Calculated properties

compound & space group & system & functional & calculated band gap [eV] & observed \\
\hline
TaNbV$_{2}$C$_{3}$ & #160 & - & HSE12s & 0.00 & - \\
BiS (bismuth monosulfide) & #164 & - & r2SCAN & 0.00 & - \\
Ru$_{2}$NiAl$_{3}$ & #123 & -0.8% uniaxial strain along [001] & AM05 & 0.00 & - \\
monoclinic HfO2 & P21/c & +3% shear strain between [010] and [001] & DD-RSH-CAM & 6.73 & unstrained HfO2 (monoclinic, P21/c): band gap = 5.8 eV \\
MnAu$_{5}$ & #65 & - & PBEsol+DMFT & 0.00 & - \\
Mg4CuGa & I422 & at 8 GPa & PBEsol & 0.00 & - \\
scheelite-type CaMoO4 & I41/a & +1.6% biaxial strain in the (100) plane & LAK & 3.76 & unstrained CaMoO4 (tetragonal scheelite, I41/a): band gap = 4.5 eV (single crystal, optical absorption) \\
Sc$_{3}$Hf$_{2}$ZrRu$_{3}$Ir$_{3}$ & #44 & -2.25% biaxial strain in the (010) plane, other dimensions held & BEEF-vdW & 0.00 & - \\
Sr$_{2}$In$_{6}$Pb & #164 & - & HSEsol & 0.00 & - \\
CH$_{4}$N$_{2}$Te & #62 & - & rVV10 & 2.33 & - \\
Pb2ZnO2Cl2 & C2/m & +3% biaxial strain in the (001) plane & MGGAC & 2.91 & - \\
Pb$_{2}$CdSn$_{2}$S$_{5}$ & #166 & +1% biaxial strain in the (0001) plane, other dimensions held & HSE06 & 0.70 & - \\